Computed values

- Si4GeSn3 (P2): PBEsol mean density of states in a window of roughly ±0.2 eV centred on EF 0.037 states/eV per atom
- NiAu2O4 (I4_1/a), under biaxial strain of +0.5% in the (001) plane: PBE volume 12.3 A^3/atom
- PbGe9 (R3m): GFN1-xTB (tight binding) volume 25.9 A^3/atom
- TaSi5Ge6 (C2): PET-OMAD-S (machine-learned potential) volume 22.0 A^3/atom
- LaB6 (Pm-3m): PBE (remark: without LO-TO splitting) top zone-centre optical mode 1254 cm^-1; vs experiment: highest zone-centre phonon 1258 cm⁻¹ (single crystal, A1g mode, highest of the Raman-active modes, Raman scattering)
- ScYO3 (P6_3/mmc): vdW-DF-cx theoretical minimum direct band gap 3.404 eV
- ordered Zr0.5Hf0.5O2 (P2_1/m), pressure: 6 GPa: PBEsol volume 10.6 A^3/atom
- TaTiCo6 (P-6m2): PBEsol calculated density 10.72 g cm⁻³, average distance from each atom to its closest neighbor 2.439 Å, length of lattice vector a 5.061 Å, c-axis lattice parameter 4.067 Å, mean bond length between the Ti site and its 12 nearest neighbours 2.535 Å
- PbHgSTe (R3m): PET-OMAD-S (machine-learned potential) (remark: without LO-TO splitting) top zone-centre optical mode 190 cm^-1
- InGaSSe, atomically thin sheet: SCAN (remark: without LO-TO splitting) top zone-centre optical mode 320 cm^-1
- PbSn (Pm-3m): WC (remark: doubtful) mean carrier speed at the Fermi energy 11.82 10⁵ m/s, E − E(P4/mmm) -84.08 meV/atom
- Ba2ZrTiO6 (Pmm2), under biaxial strain of -3% in the (001) plane: r²SCAN theoretical bandgap energy 2.97 eV; vs experiment: unstrained Ba2ZrTiO6 (alloy, Pm-3m): band gap 3.3 eV (diffuse reflectance)
- Tm2FeC4 (Ibam): PBE volume 12.4 A^3/atom
- MgCdSn2O6 (R3), +2% biaxial strain in the (0001) plane, other dimensions held: PBE electron effective mass 0.20 m₀
- CsBrF (I4/mmm): rSCAN (remark: doubtful) mh* (harmonic average over directions) 2.774 m₀
- Mg5Zn3S7Se (P3m1): PBE calculated density 2.877 g cm⁻³, average distance from each atom to its closest neighbor 2.424 Å, length of lattice vector a 3.987 Å, c-axis lattice parameter 26.03 Å, mean bond length between the Mg site and its 4 nearest neighbours 2.461 Å
- NiCuAl2 (P4/mmm), +1% biaxial strain in the (001) plane: PBE mean density of states in a window of roughly ±0.2 eV centred on EF 0.252 states/eV per atom, strain energy per atom 1.213 meV/atom, average in-plane stress (σxx + σyy)/2 (tensile > 0) 1.375 GPa
- MnPt3O8 (C2/m), +0.75% biaxial strain in the (001) plane: PBE length of lattice vector a 9.016 Å, b-axis length 6.274 Å, c-axis lattice parameter 4.560 Å, calculated density 9.889 g cm⁻³, average distance from each atom to its closest neighbor 1.966 Å, shortest Pt–neighbor distance in the first coordination shell 2.008 Å
- TaNb3N4 (C2): MACE-MPA-0 (machine-learned potential) (remark: without LO-TO splitting) top zone-centre optical mode 537 cm^-1
- A7 Sb, +2.4% uniaxial deformation along [0001]: SCAN strain energy per atom 2.385 meV/atom, longitudinal stress in uniaxial tension (+) or compression (−) 1.098 GPa
- RhCo (Fd-3m): PBEsol mean density of states in a window of roughly ±0.4 eV centred on EF 1.319 states/eV per atom, spin polarisation in the vicinity of the Fermi level -23.27 %, largest on-site spin moment 1.802 Bohr magnetons
- ZnF2 (Pbcn): PBEsol electron effective mass 0.42 m₀
- stannite-type Cu2ZnSnSe4: LDA volume 22.1 A^3/atom; vs experiment: volume 22.93 Å³/atom (diffraction)
- Si4GeC3 (P-43m): MACE-MPA-0 (machine-learned potential) E_form 0.15 eV per atom
- Ag2PdSn (Pm), under biaxial strain of +2% in the (001) plane: r²SCAN mean density of states in a window of roughly ±0.2 eV centred on EF 0.358 states/eV per atom, strain energy per atom 5.582 meV/atom, average in-plane stress (σxx + σyy)/2 (tensile > 0) 2.638 GPa
- Ba3ZrTi2O9 (Cmmm), +0.8% uniaxial deformation along [100]: rigid-ion Morse (force field) strain energy per atom 0.684 meV/atom, longitudinal stress in uniaxial tension (+) or compression (−) 2.028 GPa
- W3Re (Pm-3n): PBEsol volume 15.6 A^3/atom
- KI, atomically thin sheet: PBEsol E_form -1.57 eV per atom
- Na4TiP2O9 (Cmme), shear strain of +2.25% between the [010] and [100] directions: PBEsol strain energy per atom 0.151 meV/atom, shearing stress 0.268 GPa
- Hg2BiBr (R-3m): PBE calculated density 9.145 g cm⁻³, average distance from each atom to its closest neighbor 3.108 Å, length of lattice vector a 4.439 Å, c-axis lattice parameter 22.02 Å, mean bond length between the Bi site and its 6 nearest neighbours 3.061 Å
- Sn5MgO6 (P4mm): PBE+D3(BJ) volume 17.3 A^3/atom
- ordered Mg0.25Zn0.75O (Pmm2), -3% biaxial strain parallel to (001), zero out-of-plane strain: rigid-ion Morse (force field) (remark: without LO-TO splitting) top zone-centre optical mode 702 cm^-1